First-principles data

Cr<sub>5</sub>Te<sub>8</sub> [P-3m1, #164] (+1% biaxial strain in the (0001) plane) was studied in DFT (PBE), where its lattice constant a equals 7.971 Å, its cell length c equals 6.107 Å, its density ρ equals 6.330 g/cm³, its nearest-neighbor distance averaged over all atoms equals 2.744 Å, its min. Cr–1NN distance equals 2.727 Å and its longest Cr bond length in the first coordination shell equals 3.053 Å.
Experiment gives unstrained Sb (A7, R-3m) a = 4.301, c = 11.232 Å (78 K). Experiment gives unstrained Sb (R-3m) a density of 6.62 g/cm³ (as-cast). rhombohedral Sb [R-3m] (+1.2% biaxial strain in the (0001) plane) was studied in DFT (PBEsol), where its lattice constant a equals 4.376 Å, its cell length c equals 10.90 Å, its density ρ equals 6.710 g/cm³, its nearest-neighbor distance averaged over all atoms equals 2.947 Å, its min. Sb–1NN distance equals 2.947 Å and its longest Sb bond length in the first coordination shell equals 3.296 Å.
Ga<sub>3</sub>P<sub>2</sub>As [P-4m2, #115] was studied in DFT (PBEsol), where its lattice constant a equals 3.897 Å, its cell length c equals 16.52 Å, its density ρ equals 4.581 g/cm³, its nearest-neighbor distance averaged over all atoms equals 2.381 Å, its min. Ga–1NN distance equals 2.365 Å and its longest Ga bond length in the first coordination shell equals 2.427 Å.
BaLaGaO<sub>4</sub> [I4mm, #107] (-1.5% uniaxial strain along [001]) was studied in DFT (PBE), where its lattice constant a equals 3.992 Å, its cell length c equals 12.80 Å, its density ρ equals 6.674 g/cm³, its nearest-neighbor distance averaged over all atoms equals 2.168 Å, its min. O–1NN distance equals 2.001 Å and its mean transverse strain ε<sub>trans</sub> equals 0.523 %.
Within PBE+U, Na<sub>2</sub>SnV<sub>3</sub>O<sub>8</sub> [Cc, #9] is found to have a lattice constant a of 6.117 Å, a lattice constant b of 10.86 Å, a cell length c of 10.16 Å and a ∠(a, c) of the conventional cell of 90.30 degrees.
Sn3Si5C4Ge4 [P3m1] (at 5 GPa) was studied in DFT (r2SCAN), where its lattice constant a equals 3.594 Å, its cell length c equals 24.23 Å, its density ρ equals 5.115 g/cm³ and its nearest-neighbor distance averaged over all atoms equals 2.139 Å.
Within DFT (PBEsol), Ba<sub>2</sub>TiPbO<sub>6</sub> [Amm2, #38] is found to have a lattice constant a of 8.143 Å, a lattice constant b of 5.939 Å, a cell length c of 6.005 Å, a density ρ of 7.155 g/cm³ and a nearest-neighbor distance averaged over all atoms of 2.128 Å.
Sr<sub>2</sub>Sn<sub>2</sub>As<sub>3</sub>Cl<sub>3</sub> [Cm, #8] was studied in DFT (PBE), where its lattice constant a equals 15.89 Å, its lattice constant b equals 4.517 Å, its cell length c equals 8.936 Å, its density ρ equals 4.219 g/cm³, its nearest-neighbor distance averaged over all atoms equals 2.799 Å and its ∠(a, c) of the conventional cell equals 114.1 degrees.
Within DFT (PBE), MgZnIn<sub>4</sub>O<sub>8</sub> [F-43m, #216] (at 9 GPa) is found to have a lattice constant a of 8.861 Å, a density ρ of 6.464 g/cm³, a nearest-neighbor distance averaged over all atoms of 2.046 Å, a min. Zn–1NN distance of 1.998 Å, a longest Zn bond length in the first coordination shell of 1.998 Å and a ΔV/V<sub>0</sub> of -5.699 %.
Within DFT (r2SCAN), TaMo<sub>3</sub> [R-3m, #166] is found to have a lattice constant a of 8.982 Å, a cell length c of 2.781 Å, a density ρ of 12.02 g/cm³ and a nearest-neighbor distance averaged over all atoms of 2.754 Å.
HfTiSi<sub>4</sub> [Amm2, #38] (+2% uniaxial strain along [100]) was studied in DFT (PBEsol), where its lattice constant a equals 3.669 Å, its lattice constant b equals 3.561 Å, its cell length c equals 13.82 Å, its density ρ equals 6.228 g/cm³, its nearest-neighbor distance averaged over all atoms equals 2.538 Å and its min. Hf–1NN distance equals 2.667 Å.
Measurements on VCoSi (Pnma) find a = 5.941 Å (powder, Guinier X-ray diffraction, on the paper's own axes). Within DFT (PBE), VCoSi [Pnma, #62] is found to have a lattice constant a of 5.961 Å, a lattice constant b of 3.551 Å and a cell length c of 6.828 Å.
Within DFT (PBEsol), WMoSi4 [C2/m] is found to have a lattice constant a of 8.450 Å, a lattice constant b of 3.198 Å, a cell length c of 6.396 Å, a density ρ of 8.139 g/cm³, a nearest-neighbor distance averaged over all atoms of 2.592 Å and a ∠(a, c) of the conventional cell of 112.2 degrees.
Within DFT (PBEsol), TaMo5N6 [C2/m] (+1.2% uniaxial strain along [010]) is found to have a lattice constant a of 12.34 Å, a lattice constant b of 2.879 Å, a cell length c of 7.498 Å, a density ρ of 10.31 g/cm³, a nearest-neighbor distance averaged over all atoms of 2.159 Å and a min. N–1NN distance of 2.145 Å.
CoPtNi<sub>2</sub>Si<sub>4</sub> [P2<sub>1</sub>/m, #11] was studied in DFT (PBE), where its lattice constant a equals 5.241 Å, its lattice constant b equals 3.381 Å, its cell length c equals 11.66 Å, its density ρ equals 7.776 g/cm³, its nearest-neighbor distance averaged over all atoms equals 2.315 Å and its ∠(a, c) of the conventional cell equals 90.20 degrees.
NiCu9Al2 [P-3m1] (at 2.5 GPa) was studied in DFT (PBEsol), where its lattice constant a equals 4.027 Å, its cell length c equals 9.848 Å, its density ρ equals 8.219 g/cm³ and its nearest-neighbor distance averaged over all atoms equals 2.438 Å.
Within DFT (PBE), Al<sub>2</sub>B<sub>2</sub>N<sub>3</sub>Sb [Amm2, #38] is found to have a lattice constant a of 2.917 Å, a lattice constant b of 7.771 Å, a cell length c of 10.34 Å, a density ρ of 3.393 g/cm³ and a nearest-neighbor distance averaged over all atoms of 1.671 Å.
Within DFT (PBE), MnFe2PdNi8 [P4mm] (+1.5% uniaxial strain along [001]) is found to have a lattice constant a of 3.587 Å, a cell length c of 10.90 Å, a density ρ of 8.798 g/cm³, a nearest-neighbor distance averaged over all atoms of 2.518 Å, a min. Pd–1NN distance of 2.536 Å and a longest Pd bond length in the first coordination shell of 2.610 Å.
Within DFT (PBEsol), Sr3HfTi2O9 [Cmmm] is found to have a lattice constant a of 5.596 Å, a lattice constant b of 16.79 Å, a cell length c of 3.984 Å, a density ρ of 6.042 g/cm³, a nearest-neighbor distance averaged over all atoms of 2.103 Å and a min. O–1NN distance of 1.926 Å.
Measurements on unstrained NaCuSe (P4/nmm) find a = 4.1, c = 6.82 Å (diffraction). Within DFT (PBEsol), NaCuSe [P4/nmm] (-1.2% uniaxial strain along [110]) is found to have a lattice constant a of 4.010 Å, a cell length c of 6.831 Å, a density ρ of 5.004 g/cm³, a nearest-neighbor distance averaged over all atoms of 2.647 Å, a min. Se–1NN distance of 2.508 Å and a longest Se bond length in the first coordination shell of 2.508 Å.
Within DFT (PBE), Dy<sub>5</sub>Fe<sub>2</sub>B<sub>7</sub> [Cmmm, #65] is found to have a lattice constant a of 7.935 Å, a lattice constant b of 14.36 Å and a cell length c of 3.799 Å.
Within DFT (PBEsol), Na2MgZnAs2 [P-4m2] (+2% biaxial strain in the (001) plane) is found to have a lattice constant a of 4.307 Å, a cell length c of 7.025 Å, a density ρ of 3.639 g/cm³, a nearest-neighbor distance averaged over all atoms of 2.755 Å, a min. Zn–1NN distance of 2.639 Å and a longest Zn bond length in the first coordination shell of 2.639 Å.
MnFeTe<sub>2</sub> [P-3m1, #164] (-1% uniaxial strain along [0001]) was studied in DFT (PBE), where its lattice constant a equals 4.153 Å, its cell length c equals 5.272 Å, its density ρ equals 7.716 g/cm³, its nearest-neighbor distance averaged over all atoms equals 2.655 Å, its min. Te–1NN distance equals 2.674 Å and its longest Te bond length in the first coordination shell equals 2.803 Å.
Within r2SCAN+rVV10, Ge<sub>4</sub>SSe<sub>3</sub> [Pm, #6] is found to have a lattice constant a of 4.520 Å, a lattice constant b of 3.755 Å, a cell length c of 10.87 Å, a density ρ of 5.036 g/cm³, a nearest-neighbor distance averaged over all atoms of 2.505 Å and a ∠(a, c) of the conventional cell of 90.34 degrees.
HfZr2NbO8 [Pmm2] (+1.6% uniaxial strain along [001]) was studied in DFT (PBE), where its lattice constant a equals 3.595 Å, its lattice constant b equals 3.596 Å, its cell length c equals 10.60 Å, its density ρ equals 7.049 g/cm³, its nearest-neighbor distance averaged over all atoms equals 2.059 Å and its min. Hf–1NN distance equals 2.060 Å.
KBiHf<sub>2</sub>O<sub>6</sub> [Pmm2, #25] was studied in DFT (r2SCAN), where its lattice constant a equals 4.081 Å, its lattice constant b equals 8.276 Å, its cell length c equals 4.143 Å, its density ρ equals 8.320 g/cm³, its nearest-neighbor distance averaged over all atoms equals 2.139 Å and its min. Hf–1NN distance equals 1.986 Å.
Within DFT (PBE), a free-standing 2D crystal of SnGeS<sub>2</sub>Se<sub>2</sub> is found to have a lattice constant a of 3.663 Å, a lattice constant b of 6.347 Å, a nearest-neighbor distance averaged over all atoms of 2.542 Å and a distance between the outermost atomic planes of 3.212 Å.
In experiments on TaNi3 (Pmmn), a = 4.25, b = 5.114, c = 4.542 Å (diffraction, on the paper's own axes). Within DFT (PBE), TaNi3 [Pmmn] (+0.5% uniaxial strain along [001]) is found to have a lattice constant a of 4.243 Å, a lattice constant b of 5.107 Å, a cell length c of 4.575 Å, a density ρ of 11.96 g/cm³, a nearest-neighbor distance averaged over all atoms of 2.540 Å and a min. Ta–1NN distance of 2.557 Å.
Within DFT (PBE), HfGeSi<sub>2</sub>O<sub>8</sub> [Pmmm, #47] (+3.6% uniaxial strain along [100]) is found to have a lattice constant a of 2.984 Å, a lattice constant b of 6.325 Å, a cell length c of 6.282 Å, a density ρ of 6.096 g/cm³, a nearest-neighbor distance averaged over all atoms of 1.870 Å and a min. Ge–1NN distance of 1.810 Å.
Within DFT (r2SCAN), TiCrCSi [R3m, #160] (-3% uniaxial strain along [0001]) is found to have a lattice constant a of 2.995 Å, a cell length c of 18.17 Å, a density ρ of 4.939 g/cm³, a nearest-neighbor distance averaged over all atoms of 2.141 Å, a min. Si–1NN distance of 2.514 Å and a longest Si bond length in the first coordination shell of 2.995 Å.
MgZnSe2 [P3m1] (+0.8% biaxial strain in the (0001) plane) was studied in DFT (PBEsol), where its lattice constant a equals 4.114 Å, its cell length c equals 6.665 Å, its density ρ equals 4.210 g/cm³, its nearest-neighbor distance averaged over all atoms equals 2.478 Å, its min. Mg–1NN distance equals 2.534 Å and its longest Mg bond length in the first coordination shell equals 2.583 Å.
Within DFT (r2SCAN), Ga<sub>2</sub>AlAsSb<sub>2</sub> [Imm2, #44] (-2% biaxial strain in the (001) plane) is found to have a lattice constant a of 4.154 Å, a lattice constant b of 4.162 Å, a cell length c of 18.23 Å, a density ρ of 5.108 g/cm³, a nearest-neighbor distance averaged over all atoms of 2.552 Å and a min. Ga–1NN distance of 2.502 Å.